First-principles data

Formula & Space group & Case & Functional & Remark & Result & observed \\
\hline
cubic cesium silver bismuth bromide & - & at 3 GPa & PBE0@PBE & - & calculated bandgap 2.5 eV & Cs2AgBiBr6 (double perovskite, Fm-3m) at ambient pressure: band gap = 1.95 eV (single crystal, indirect) \\
CsRbI2O6 & Pm & - & DFT (LDA) & - & calculated direct band gap 3.098 eV & - \\
Al2B3N5 & I-4m2 & - & RPA@r²SCAN & - & formation energy -1.1 eV atom⁻¹ & - \\
cubic perovskite CaVO3 & - & - & DFT-HSE06 & - & total magnetic moment per atom 0.2 μB/atom & - \\
Sn4PbSe5 & I4/m & +2.4% uniaxial strain along [100], other dimensions held & SG4 & - & calculated bandgap 0.0 eV & - \\
Mg2NbO3 & P-3m1 & on the lattice of Mg2VO3 & PBEsol+DMFT & - & maximum long-time d-shell magnetic moment in the paramagnetic phase 0.088 Bohr magnetons; maximum short-time (τ = 0) d-shell moment 1.531 Bohr magnetons; quasiparticle mass enhancement 1.138 & - \\
Pt2PdSi2 & P4/mbm & - & AM05 & - & calculated bandgap 0.0 eV & - \\
Mg2VO3 & Immm & +1% uniaxial strain along [010] & DFT-HSE06 & - & largest on-site spin moment 2.586 Bohr magnetons; E_strain 0.849 meV atom⁻¹; stress along the uniaxial loading direction (positive for tension) 3.020 GPa & - \\
Nb3W6Mo2 & C2/m & - & DFT-PBEsol & without LO-TO splitting & top zone-centre optical mode 260 cm-1 & - \\
Ca2CoNi3 & C2/m & - & DFT-PBEsol & - & atomic volume 15 Å³ per atom & - \\
CaLaAlS4 & P21/m & - & PET-MAD-S 1.6 (machine-learned potential) & - & formation energy -2.0 eV atom⁻¹ & - \\
In4Se3S & P3m1 & - & HSE06@PBE & - & calculated bandgap 1.1 eV & - \\
HfNiCuAl & P-3m1 & - & SevenNet-0 (machine-learned potential) & - & atomic volume 15 Å³ per atom & - \\
La5As4Bi & I4/mmm & -3% uniaxial strain along [110] & AM05 & - & calculated bandgap 0.0 eV & - \\
Sr2Ag2TiSe5 & C2/m & - & SevenNet-l3i5 (machine-learned potential) & - & bulk elastic modulus 52 GPa & - \\
C15 NbCr2 & Fd-3m & at 4.5 GPa & mBEEF & - & atomic volume 13 Å³ per atom & NbCr2 (Fd-3m) at ambient pressure: volume = 14.13 Å³/atom (diffraction) \\
La4NiO8 & Cmmm & +1% uniaxial strain along [001] & LAK & - & calculated bandgap 1.1 eV & - \\
skutterudite LaOs4As12 & - & at 6 GPa & DFT-r2SCAN & - & density of states within about 0.4 eV of the Fermi energy 0.535 states/eV per atom & - \\
barium orthostannate & Fddd & - & DFT-PBEsol & - & atomic volume 20 Å³ per atom & Ba2SnO4 (I4/mmm): volume = 16.17 Å³/atom (diffraction) \\
ReRh5Ni2 & I4/mmm & - & PET-OMat-S (machine-learned potential) & without LO-TO splitting & top zone-centre optical mode 236 cm-1 & - \\
Hf2PdPtGe2 & Pmc2_1 & - & MACE-MPA-0 (machine-learned potential) & - & bulk elastic modulus 180 GPa & - \\
Sn2GePb & I-42d & -0.75% uniaxial strain along [001] & DFT-r2SCAN & - & atomic volume 33 Å³ per atom & - \\
BaCaZn4As4 & Cmmm & - & DFT-r2SCAN & - & median energy of optical transitions 3.622 eV & - \\
Li2CdSiS2Te2 & C2 & - & DFT-PBEsol & - & average distance from the Cd site to its 4 nearest neighbors 2.686 Å & - \\